First-principles data

| formula | space group | case | functional | result | measured |
|---|---|---|---|---|---|
| Ga1 Gd4 S9 Sb1 | Aea2 | - | DFT (r2SCAN) | enthalpy of formation -1.8 eV/atom | - |
| thiospinel CuRh₂S₄ | - | - | optB86b-vdW | speed of sound for longitudinal waves 5.37 km/s; transverse speed of sound 2.43 km/s; ΘD 318 K | - |
| Ga1 Li1 O2 | Pna2₁ | - | vdW-DF2 | average volume per atom 12 Å³/atom | volume = 10.75 Å³/atom (diffraction) |
| orthorhombic Cr₃C₂ | - | - | PBE0 | lattice parameter a 5.641 Å; b 2.779 Å; c-axis lattice parameter 11.714 Å | a = 5.533, b = 2.829, c = 11.472 Å (diffraction, on the paper's own axes) |
| rhombohedral BiI3 | R-3 | - | PBE+D3 | average volume per atom 42 Å³/atom | volume = 42.23 Å³/atom (diffraction) |
| Ag1 In1 Te2 | I-42d | - | BEEF-vdW | average volume per atom 36 Å³/atom | volume = 33.02 Å³/atom (diffraction) |
| Fe3 Y1 | R-3m | - | BEEF-vdW | μ_spin(Y) 0.40 μB; μ_spin(Fe) 2.46 μB | ordered moment = 1.77 μB (polycrystal, for Fe, 2 K, mean over Fe sites) |
| FeSi-type OsSi | P213 | on the r2SCAN structure | B3LYP | theoretical energy band gap 1.5 eV | band gap = 0.34 eV (direct) |
| Pd3 Si1 | Pnma | - | MS2 | enthalpy of formation -0.6 eV/atom | formation enthalpy = -253 kJ/mol, or -0.655 eV/atom (298 K) |
| rock-salt NbC | Fm-3m | - | RPBE | average volume per atom 11 Å³/atom | volume = 11.16 Å³/atom (diffraction) |
| AlB2-type TiB₂ | - | - | SCAN | lattice parameter a 3.017 Å; c-axis lattice parameter 3.221 Å | a = 3.03, c = 3.22 Å (hexagonal) |
| monoclinic NaNiO₂ | - | - | B3LYP | compression modulus 120 GPa | bulk modulus = 119.6 GPa (monoclinic Jahn-Teller distorted layered, 290 K, high-pressure neutron powder diffraction) |